DFT results

Calculations on AlNiAgMg [No. 216] with LAK yield a mean atomic volume of 15.3 Å³/atom.

With MACE-MPA-0 (machine-learned potential), we obtain for Ta2ZrSiC2 [No. 186] a mean atomic volume of 13.4 Å³/atom.

With LAK, we obtain for cubic perovskite BaMoO3 [Pm-3m] (+1% uniaxial strain along [001]) a mean atomic volume of 13.7 Å³/atom.

With DFT-HSE06, we obtain for Zn2HgMgS4 [No. 115] a mean atomic volume of 22.0 Å³/atom.

With DFT-HSE06, we obtain for Zr2MoHf3C2N4 [No. 38] a mean atomic volume of 11.8 Å³/atom.

With N12, we obtain for CsK2F3 [P-3m1] a mean atomic volume of 21.4 Å³/atom.

With DFT-r2SCAN, we obtain for GeSi10C [No. 156] a mean atomic volume of 18.7 Å³/atom.

Calculations on FeB-type TiSi [Pnma] with LAK yield a mean atomic volume of 15.0 Å³/atom.

With DFT-HSE06, we obtain for Be2Cd3S4Te [No. 160] a mean atomic volume of 22.5 Å³/atom.

Calculations on CoSnF6 [R-3] with DFT-PBEsol yield a mean atomic volume of 13.6 Å³/atom. As measured, CoSnF6 (R-3) has a volume of 13.65 Å³/atom (diffraction).

Calculations on cubic Laves phase Cr2Nb (+1.5% isotropic strain within the (001) plane) with HISS yield a mean atomic volume of 12.9 Å³/atom. Experimentally, unstrained Cr2Nb (Fd-3m) has a volume of 14.13 Å³/atom (diffraction).

With HSEsol, we obtain for Sc4S [No. 166] a mean atomic volume of 22.1 Å³/atom.